Calculated properties

TiAs (titanium monoarsenide) [P-6m2, hexagonal], (0001) in-plane biaxial strain of -1%; WC; theoretical VBM–CBM gap 0.00 eV; vs experimental value: unstrained TiAs (P63/mmc): band gap 0 eV (metallic, no gap)
cubic BaF2 [Fm-3m]; r2SCAN0; theoretical VBM–CBM gap 9.90 eV; vs experimental value: band gap 10.5 eV
Ti2Co3NiAl6 [I4mm, tetragonal]; optB86b-vdW; theoretical VBM–CBM gap 0.00 eV
HfTiRuN3 [I4mm, tetragonal]; SG4; theoretical VBM–CBM gap 0.00 eV
Pt2GeO6 [C2/m, monoclinic]; ωB97X; theoretical VBM–CBM gap 8.41 eV
Co2NiSi3 [C2/m, monoclinic]; HISS+SOC; theoretical VBM–CBM gap 0.00 eV
Sn3Ge4C [P3m1, trigonal], under an applied pressure of 6 GPa; AM05; theoretical VBM–CBM gap 0.00 eV
LaRuIrB2 [I-4m2, tetragonal], in the LaRuCoB2 lattice; HSE06 hybrid DFT; theoretical VBM–CBM gap 0.00 eV
FrAgCu2Se2 [C2/m, monoclinic], (010) in-plane biaxial strain of -1%; HSE06 hybrid DFT; theoretical VBM–CBM gap 2.71 eV
VW3N4 [Amm2, orthorhombic]; HSE03+SOC; theoretical VBM–CBM gap 0.00 eV
alpha-sodium aluminum dioxide [R-3m, rhombohedral]; r2SCAN+D4; theoretical VBM–CBM gap 6.06 eV
Ba3Al2Zn [P4/mmm, tetragonal]; HSE06 hybrid DFT; theoretical VBM–CBM gap 0.00 eV